Calculated properties

- Sn3C2Ge [P3m1]: PBEsol atomic volume 19.7 Å^3/atom
- iron chloride (FeCl3), 2D sheet: PBE unit-cell parameter a 6.202 Å, average nearest-neighbour interatomic distance 2.398 Å, height difference Δz between the highest and lowest atoms 2.732 Å
- Hf2ZrS6 [C2/m], -4.5% biaxial strain in the (001) plane: r2SCAN+D3(BJ)-ATM atomic volume 21.6 Å^3/atom
- tantalum niobium manganese carbide (Ta6NbMn6C8) [P6/m]: PBE E_f 0.01 eV per atom
- rock-salt ScSe [Fm-3m]: LDA atomic volume 19.1 Å^3/atom [experiment: volume 20.09 Å³/atom (diffraction)]
- PtPd2NiSi4 [P4mm], -2.4% biaxial strain in the (001) plane: PBEsol unit-cell parameter a 3.232 Å, c lattice constant 10.02 Å, calculated density 9.189 g/cm³, average nearest-neighbour interatomic distance 2.411 Å, shortest Pd–X distance (X in the first shell) 2.450 Å, maximum distance from Pd to its first-shell neighbors 2.867 Å
- Ge2HfSiN4O2 [P1], -1% uniaxial strain along [010]: PBEsol hole effective mass (harmonic mean over directions) 4.063 m0
- Sb8Se3Te [P3m1], -3.6% biaxial strain in the (0001) plane: PET-OMat-S (machine-learned potential) (remark: doubtful: it relaxed to a cell whose proportions differ from the given one's by over 8%) atomic volume 28.9 Å^3/atom
- NiSi3P4 [I-42m]: PBE (remark: doubtful: it includes the strain energy of another functional's geometry) E_f -0.26 eV per atom
- PbMg5S3Se3 [Cm]: PBEsol atomic volume 25.8 Å^3/atom
- tin tungsten oxide (SnWO5) [Pm]: LAK (remark: doubtful: it includes the strain energy of another functional's geometry) E_f -2.06 eV per atom
- Ca4IBr7 [Cm]: AM05 atomic volume 34.2 Å^3/atom
- Na-Pt-In-Pb compound NaPtInPb [F-43m]: PBE density of states within about 0.2 eV of the Fermi energy 0.342 states/eV per atom, average v_F 8.694 10⁵ m/s
- Fe-Co-Ni compound Fe4Co3Ni [Cmmm], -1.5% biaxial strain in the (001) plane: LDA net magnetic moment μ 2.00 μB per atom
- TiSiO4 [C2]: r2SCAN (remark: doubtful: it includes the strain energy of another functional's geometry) E_f -3.12 eV per atom
- WC-type NbN: LDA atomic volume 10.5 Å^3/atom [experiment: volume 10.44 Å³/atom (diffraction)]
- tantalum niobium vanadium nitride (TaNbVN3) [P3m1]: SevenNet-l3i5 (machine-learned potential) (remark: without LO-TO splitting) ω_max(Γ) 855 cm-1
- calcium beryllium fluoride (Ca3BeF8) [Cmmm]: PBE m_e* 0.64 m0
- lanthanum tantalum oxide (LaTaO4) [P2/c]: LAK theoretical electronic band gap 4.60 eV
- Rh-Cu compound Rh3Cu [Pmmm]: AM05 atomic volume 13.0 Å^3/atom
- MgCu4Sn [F-43m]: rSCAN (remark: doubtful) density of states within about 0.2 eV of the Fermi energy 0.140 states/eV per atom
- vacancy-ordered double perovskite Rb2ZrCl6: BLYP atomic volume 33.4 Å^3/atom [experiment: volume 29.29 Å³/atom (diffraction)]
- magnesium manganese oxide (MgMnO2) [Cm]: rigid-ion Morse (force field) (remark: doubtful: it relaxed to a cell whose proportions differ from the given one's by over 8%) atomic volume 13.0 Å^3/atom
- high-temperature clinoenstatite (MgSiO3): PBEsol atomic volume 10.8 Å^3/atom [experiment: MgSiO3 (Pbca): volume 10.42 Å³/atom (diffraction)]